First-principles data

r2SCAN-L gives In4TeS3 (space group Fmm2) a calculated band-gap energy of 0.29 eV.
HSE12s predicts that NbOBr2 (space group P-1) has a calculated band-gap energy of 1.78 eV.
HISS+SOC predicts that a film with its surfaces parallel to the (110) planes of La-Y-In-Ga compound LaYInGa (about 8 Å thick, with thallium in place of the outermost indium) has a calculated band-gap energy of 0.00 eV.
HSE06 predicts that CsCuBr3 (cesium copper bromide) (space group I4/mmm) has a calculated band-gap energy of 0.48 eV. Experiment gives CsCuBr3 (orthorhombic, face-sharing octahedral dimers, C2221) a band gap of 1.8 eV (powder, 300 K, diffuse reflectance UV-Vis).
HISS gives the (11-20) surface of RbKCd2As2 (space group P-3m1) (9.0 Å film) a calculated band-gap energy of 1.54 eV.
r2SCAN+SOC predicts that Zr6AlGaSe2 (zirconium aluminum gallium selenide) (space group Amm2) has a calculated band-gap energy of 0.00 eV.
LDA gives the (110) surface of Ti-V-Mo compound TiV2Mo (space group Fm-3m) (8.6 Å thick film) a calculated band-gap energy of 0.00 eV.
HSE06 predicts that the (11-20) surface of Sr2CoCuP2 (strontium cobalt copper phosphide) (space group P-6m2) (5.9 Å thick film) has a calculated band-gap energy of 0.91 eV.